At the GGA-PBEsol level, wurtzite gallium nitride in P6₃mc, hexagonal shows a frequency of the lowest Γ-point optical mode (negative values denote imaginary frequencies) of 133.6 cm⁻¹.

At the r2SCAN+rVV10 level, ordered CdSe₀.₂₅Te₀.₇₅ in Pmm2, orthorhombic ((100)-plane biaxial strain: -4.5%) shows a hole effective mass (harmonic mean over directions) of 0.225 m₀.

According to PBE+D3(BJ), BiSbSe₃ in R3m, rhombohedral (biaxially strained by +1% in the (0001) plane, cell otherwise fixed) has a frequency of the lowest Γ-point optical mode (negative values denote imaginary frequencies) of 46.97 cm⁻¹.

According to r²SCAN, InAlScYN₄ in Cm, monoclinic (+1.2% [001] uniaxial strain) has a hole effective mass (harmonic mean over directions) of 0.712 m₀, a strain energy per atom of 0.667 meV atom⁻¹ and an applied uniaxial stress (σ > 0 for tension) of 1.605 GPa.

At the r²SCAN level, an isolated sheet of SnCdO₂ (tin cadmium oxide) (remark: doubtful) shows a VBM depth below vacuum of 3.6 eV.

According to LDA (VWN), Ti₂NbN₃ (titanium niobium nitride) in P3̄m1, trigonal (-0.75% [0001] uniaxial strain) has an electronic density of states near the Fermi level (within about 0.2 eV) of 0.448 states/eV per atom.

At the GW (G0W0 from PBE) level, double perovskite cesium sodium indium chloride shows a calculated electronic band gap of 5.7 eV. In the lab, it shows an optical gap of 4.9 eV (powder, UV-vis absorption).

At the PET-OMat-S (machine-learned potential) level, Be₃Cd₂S₄Te in R3m, rhombohedral shows a bulk modulus B0 of 59 GPa.

At the r²SCAN level, yttrium niobate (YNbO₄) in P2/c, monoclinic (remark: without LO-TO splitting) shows a highest phonon wavenumber at q = 0 (without LO–TO splitting) of 805 cm⁻¹. Measurements on YNbO4 (M fergusonite (monoclinic), C2/c) find a highest zone-centre phonon of 832 cm⁻¹ (Raman-active modes only, Raman spectroscopy).

According to TPSS, intermetallic Ta₃W₂Pt₅ in P4/mmm, tetragonal (biaxially strained by -2.25% in the (001) plane, cell otherwise fixed) has an electronic density of states near the Fermi level (within about 0.2 eV) of 0.665 states/eV per atom.

At the HSE06@PBE level, Ga₂BAs₃ in Imm2, orthorhombic ((010)-plane biaxial strain: -3%) shows a calculated minimum direct band gap of 1.274 eV.

At the GGA-PBE level, ordered Hf₀.₅Zr₀.₅NbO₄ in C222, orthorhombic shows a ΔEf of -3.0 eV/atom.

At the PBE+D3(BJ) level, ZnSiN2 in P-6m2 shows an electronic density of states near the Fermi level (within about 0.2 eV) of 0.273 states/eV per atom and a ⟨vF⟩ of 5.005 10⁵ m/s.

At the WC level, intermetallic NiCu₇ in Fm3̄m, cubic shows a calculated electronic band gap of 0.0 eV.

At the GGA-PBEsol level, NbSSe in P6̄m2, hexagonal (+1.5% [0001] uniaxial strain) (remark: doubtful) shows an electronic density of states near the Fermi level (within about 0.4 eV) of 0.694 states/eV per atom.

According to PET-OMAD-S (machine-learned potential), intermetallic TaW in Cmmm, orthorhombic (+3% [100] uniaxial strain) has a frequency of the lowest Γ-point optical mode (negative values denote imaginary frequencies) of 127.5 cm⁻¹.